First-principles data

Within PBE, the (001) surface of CsSr4Pt2Ag2 (Immm) (another cut) is found to have a work function of 2.02 eV.

selenium-doped CuI with a dopant concentration of 10^15.1 cm⁻³, grown at 200 °C and anion share 1 was studied in VASP (PBEsol with hybrid band edges), where its base-10 logarithm of the hole concentration per cm³ equals 19.03, its acceptor energy level equals 0.375 eV, its log₁₀(compensating charge density/cm⁻³) equals 16.11, its decimal logarithm of the solubility in atoms per cubic centimetre equals 15.10 and its dopant chemical potential relative to saturation equals -0.000220 eV.

Within r2SCAN, Na3Sc2(PO4)3 (R32) is found to have a computed smallest direct gap of 5.29 eV.

a Σ7(21-30) ruthenium bicrystal with Cu solute at the interface was studied in our DFT code (PBE), where its interface separation work (W_sep) equals 4.54 J m⁻², its embrittling energy equals 0.819 eV per solute, its segregation energy of the most weakly bound segregant equals -0.789 eV and its GB expansion equals 0.596 Å.

Sr3H2(BH4)2F2 (P-1) was studied in PBEsol ΔSCF, where its Ce³⁺ Stokes shift equals 0.47 eV.

low-temperature LaIr2Si2 was studied in r2SCAN, where its average volume per atom equals 17.7 Å³/atom. Experiment gives it a volume of 17.18 Å³/atom (diffraction).

Within r2SCAN, SiC: 4H-SiC with 2 C and 1 O added, and 1 Si removed, in charge state −1, structure c80c43 is found to have an E − E_initial of -15.66 eV.

intermetallic Hf2Ti5Al13 (Pmmm) (compare: mixture) was studied in RPBE against the same mixture, where its E_RPBE(compound) − E_RPBE(competing-phase mixture) equals 16 meV atom⁻¹.

PbSiO4 (I4_1/amd) was studied in HSE06, where its computed bandgap energy equals 2.04 eV.

Within our DFT code (r2SCAN, Freysoldt), four-coordinate vacancy with Ti and Sc neighbors in Y2O3 (Δμ(O) = −4 eV) is found to have a trap depth E_t for the first electron of 2.08 eV, an E_relax for the first trapped electron of 1.05 eV, an effective correlation energy U of 0.487 eV and an E_B of 0.661 eV.

Within DD-r2SCANH with spin-orbit coupling, Li2WO4 (I-42d) is found to have a computed bandgap energy of 8.50 eV. Experiment gives Li2WO4 (R-3) an optical gap of 3.5 eV (indirect allowed Tauc fit, UV-Vis Kubelka-Munk Tauc plot).

Within r2SCAN, SrScB3O7 (Cmme) is found to have an average volume per atom of 9.6 Å³/atom.

The (112) surface plane of YbPt2Si2 (ytterbium platinum silicide) (I4/mmm) was studied in r2SCAN, where its γ_surf equals 1.28 J m⁻².

Ca3Mg4Si4 (calcium magnesium silicide) (Immm) was studied in r2SCAN, where its energy relative to competing phases equals 16 meV atom⁻¹ and its electronic DOS g(E_F) equals 0.11 per eV per atom.

The (011) surface of Tb2NiIr (Pmc21) was studied in RPBE, where its E_ad of N using RPBE equals -1.09 eV.

cesium titanium(IV) chloride (Cs2TiCl6) (Fm-3m) was studied in r2SCAN+rVV10, where its average volume per atom equals 29.0 Å³/atom. When it is measured, the volume is 29.64 Å³/atom (diffraction).